Computed values

Calculations on the (11-20) surface of Cd3HgZnS5 (No. 160) (slab thickness = 4.1 Å) with r2SCAN yield a surface energy of 0.3 J/m2. Calculations on a two-dimensional crystal of MnCoSe2 (No. 115) (3L) with PBEsol+DMFT yield a largest lasting moment of a d shell in the paramagnet of 2.807 μB and a largest instantaneous moment of a d shell of 3.245 μB. Calculations on Pt_Ni in Ir7Ni (No. 225) (substitution level 1/4) with HSE06 (remark: doubtful) yield a net spin moment of the cell of 9.412 μB and a largest spin moment on one atom of 1.323 μB. Calculations on Se substituting for N in RuCd2C6N6 (P-31m) (1 in 18) with r2SCAN yield a substitution energy of 3.3 eV. Calculations on a sheet of Hf2TiSe4Te2 with PBEsol (remark: doubtful) yield a density of states within about 0.4 eV of the Fermi level of 0.285 states/eV per atom. Calculations on Cd2HgSe3 (No. 44) with rev-vdW-DF2 yield a calculated gap between filled and empty levels of 0.000 eV. With r2SCAN, we obtain for InAlPAs (No. 31) a volume of 24 Å³/atom. With r2SCAN, we obtain for the (11-20) surface of BaReF6 (No. 166) (slab thickness = 7.5 Å) an electron affinity of 3.5 eV. With MS-PBEl, we obtain for Ag_Pd (site 3 of 3) in La2Pd4GaAs3 (No. 21) (substitution level 1/12) (remark: doubtful: it includes the strain energy of another functional's geometry) a substitution energy of 1.3 eV. Calculations on neutral V_Ir in La8Ir3Te4Se (No. 166) (32-atom host supercell, chemical potentials taken from the elemental phases) with rev-vdW-DF2 (remark: doubtful: it includes the strain energy of another functional's geometry) yield a defect formation energy of 1.7 eV. With r2SCAN, we obtain for the (100) surface of Ba2PbF6 (No. 71) (slab thickness = 6.4 Å) an electron affinity of 0.6 eV. With PBEsol, we obtain for S_Cl in Ba2NCl (No. 166) (substitution level 1/7) a net spin moment of the cell of 1 μB and a largest spin moment on one atom of 0.131 μB. With rev-vdW-DF2, we obtain for the (10-10) surface of Pt2Ga2Al (No. 164) (slab thickness = 11.0 Å) a work function of 5.0 eV. With LDA, we obtain for C_N (1-fold site) in LiN3 (No. 166) (substitution level 1/24) a net spin moment of the cell of 1 μB and a largest spin moment on one atom of 0.429 μB. Calculations on Si_Ga in Cu2GaAlO4 (No. 164) (substitution level 1/4) with LDA (remark: doubtful: it includes the strain energy of another functional's geometry) yield a substitution energy of -0.4 eV. With HSE06, we obtain for CsPbCO3F (P-6m2) a calculated widest gap near the Fermi level of 4.725 eV and a calculated gap between filled and empty levels of 4.725 eV. Experiment gives it a band gap of 4.1 eV (experimental value quoted from Tran et al. 2014). With r2SCAN+rVV10, we obtain for a neutral Fe-on-Ni antisite in FePtPdNi (I-4m2) (32-atom cell, from the pure elements) (remark: doubtful: it includes the strain energy of another functional's geometry) a defect formation energy of -0.2 eV. With DD-RSH-CAM, we obtain for RbBeI3 (No. 12) a calculated widest gap near the Fermi level of 6.266 eV and a calculated gap between filled and empty levels of 6.266 eV. Calculations on a neutral N vacancy (site 8 of 8) in In3Ga3Al2N8 (Pm) (32-atom cell) with Hartree-Fock (remark: doubtful) yield a net spin moment of the cell of 0.500 μB and a largest spin moment on one atom of 0.037 μB. Calculations on the (001) surface of Li4IrO5 (No. 87) (slab thickness = 7.8 Å) with HSE06 (remark: doubtful: it includes the strain energy of another functional's geometry) yield a surface energy of 0.9 J/m2. With LAK, we obtain for Pb2SnSTe2 (No. 139) (remark: doubtful: the cells may differ in a second way, such as a distortion that only some of them made, so their differences needn't come from the stated change) a calculated band gap of 0.6 eV. With HSE06, we obtain for the (010) surface of La3Pt2Ge4 (No. 12) (slab thickness = 8.7 Å) a calculated band gap of 0.0 eV. Calculations on neutral B_i in ordered Mg0.5Zn0.5Ni2 (No. 216) (calculated in a cell of 24 atoms) with HISS yield a density of states within about 0.4 eV of the Fermi level of 0.458 states/eV per atom. Calculations on neutral Te_W in NbWS3Te (No. 6) (calculated in a cell of 36 atoms) with r2SCAN-L yield a density of states within about 0.4 eV of the Fermi level of 0.422 states/eV per atom.